Calculated properties

| formula | space group | case | method | remark | result | measured |
|---|---|---|---|---|---|---|
| CoPt$_2$Ni$_2$ | Imm2 | - | EAM (force field) | without LO-TO splitting | maximum zone-center phonon frequency (no LO-TO splitting) 270 1/cm | - |
| CuAl | R-3m | Fe substituting for Cu, 1 in 16 | GGA-PBEsol | - | N(E) within ~0.4 eV of E$_F$ 0.383 states/eV per atom; spin polarisation in the vicinity of the Fermi level -8.53 %; net spin magnetization integrated over the cell 1.574 Bohr magnetons; highest spin moment of any atom 1.567 Bohr magnetons | - |
| orthorhombic NiGe | Pnma | (001) surface, 11.7 Å film | GGA-PBE | - | surface energy 1.37 J/m^2 | - |
| PbGeO4 | Pmn21 | - | LDA | - | D$_{calc}$ 8.374 g/cc; nearest-neighbor distance averaged over all atoms 1.951 Å; a-axis length 3.117 Å; b 9.550 Å; c-axis lattice parameter 4.581 Å; average distance between Ge and its 6 nearest neighbours 1.925 Å | - |
| Ge2SSe | P21/m | sheet, 3 layers | rev-vdW-DF2 | - | theoretical direct band gap 1.150 eV | bulk Ge2SSe (alloy, Pnma): smallest direct gap = 1.38 eV (polarised absorption and photoreflectance) |
| AuCuSn$_8$ | C222 | antimony atom occupying a tin lattice site (site 2 of 2), 12.5% Sb | GGA-PBEsol | - | a-axis length 6.400 Å; b 11.73 Å; c-axis lattice parameter 6.445 Å; average distance from the impurity site to the 4 nearest atoms 2.952 Å; change in cell volume per atom 0.245 % | - |
| MnS | Cmc2$_1$ | neutral manganese self-interstitial, 32-atom cell | HSE | - | theoretical HOMO-LUMO energy gap ΔE$_{HL}$ 0.766 eV; net spin magnetization integrated over the cell 3 Bohr magnetons; highest spin moment of any atom 4.218 Bohr magnetons | - |
| NiAs-type NiBi | - | (11$\bar{2}$0) surface, 10.3 Å film | GGA-PBEsol | - | surface energy 0.94 J/m^2 | - |
| InGa5N6 | P3m1 | O substituting for N (site 1 of 6), 1 in 18 | GGA-PBE | - | theoretical widest DOS gap near the Fermi level E$_F$ 0.490 eV; theoretical HOMO-LUMO energy gap ΔE$_{HL}$ 0.000 eV | - |
| CsLaNF | R3m | (11$\bar{2}$0) surface, 7.7 Å film | PBE+D3(BJ) | - | ionization energy 1.96 eV | - |
| NaAuSe | P6$_3$/mmc | (11$\bar{2}$0) surface, 4.4 Å film | r2SCAN+D3(BJ) | - | electron affinity (EA) 2.90 eV | - |
| IrSbS | Pmn21 | (010) surface, 9.8 Å film | GGA-PBE | doubtful: it includes the strain energy of another functional's geometry | surface energy 1.60 J/m^2 | - |
| Na$_3$SbO$_3$ | I$\bar{4}$3m | - | MACE-MPA-0+D3(BJ) (machine-learned potential) | - | formation energy per atom -1.77 eV per atom | - |
| α-MoCl$_3$ | - | - | HSE06@PBE | - | net magnetic moment μ 0.25 μ_B/atom | - |
| Ag$_3$Cu$_3$Sn$_2$ | Pm | - | MACE-MPA-0 (machine-learned potential) | - | formation energy per atom 0.04 eV per atom | - |
| ordered CuIn$_{0.5}$Al$_{0.5}$O$_2$ | P$\bar{3}$m1 | - | GGA-PBE | - | theoretical bandgap 0.61 eV | - |
| K$_2$PdF$_4$ | I4/mmm | (001) surface, 6.4 Å film | revPBE | doubtful | surface energy 0.20 J/m^2 | - |
| 4H-Ag | P63/mmc | (0001) surface, 7.1 Å film | GGA-PBE | - | work function 4.37 eV | Ag (Fm-3m): work function = 4.7 eV (clean surface) |
| Ta$_2$NbN$_3$ | P$\bar{6}$2m | (10$\bar{1}$0) surface, 9.0 Å film | GGA-PBEsol | - | nearest-neighbor distance averaged over all atoms 2.030 Å; film thickness t from the outermost nuclear positions 8.075 Å; smallest interatomic separation 1.958 Å | - |
| HfTi3N4 | Cmmm | Zr substituting for Ti (site 1 of 2), 1 in 12 | PW91 | - | N(E) within ~0.4 eV of E$_F$ 0.411 states/eV per atom | - |
| Al$_4$GeO$_8$ | C2/m | - | LDA | doubtful: it includes the strain energy of another functional's geometry | formation energy per atom -3.05 eV per atom | - |
| ScLiSn | F$\bar{4}$3m | lead atom occupying a lithium lattice site, 1 in 8 | GGA-PBEsol | - | N(E) within ~0.4 eV of E$_F$ 0.367 states/eV per atom | - |
| Ti$_2$Cd | I4/mmm | (110) surface, 10.1 Å film | GGA-PBE | - | work function 3.87 eV | - |
| α-GeTe | R3m | (11-20) surface, 4.2 Å film | GGA-PBE | - | surface energy 0.18 J/m^2 | - |
| L11 PtCu | - | (10$\bar{1}$0) surface, 3.9 Å film | r²SCAN | - | work function 5.34 eV | - |
| Mn$_3$Fe$_3$SbP$_2$ | P$\bar{6}$ | - | revTPSS | doubtful: it includes the strain energy of another functional's geometry | formation energy per atom -0.40 eV per atom | - |
| ordered MgS$_{0.25}$Se$_{0.75}$ | R3m | (11$\bar{2}$0) surface, 8.2 Å film | LDA | - | ionization energy 6.48 eV | - |
| Ca$_2$Bi | I4/mmm | (001) surface, 8.5 Å film | GGA-PBE | - | surface energy 0.42 J/m^2 | - |
| HfVS$_4$ | P2/m | 2D form, 2 layers | LDA (VWN) | - | net magnetic moment μ 0.15 μ_B/atom | - |
| IrO$_2$ | P4$_2$/mnm | (001) surface, 4.7 Å film | GGA-PBE | doubtful: it includes the strain energy of another functional's geometry | surface energy 2.57 J/m^2 | - |
| As$_2$Te$_3$ | C2/m | 2D form, 2 layers | PBE+D3(BJ) | - | nearest-neighbor distance averaged over all atoms 2.741 Å; vertical distance between the top and bottom atoms 13.27 Å; average spacing between neighboring layers 7.050 Å | - |
| YCl | - | sulfur atom occupying a chlorine lattice site in a sheet, 25% S | GGA-PBEsol | - | N(E) within ~0.4 eV of E$_F$ 0.897 states/eV per atom | - |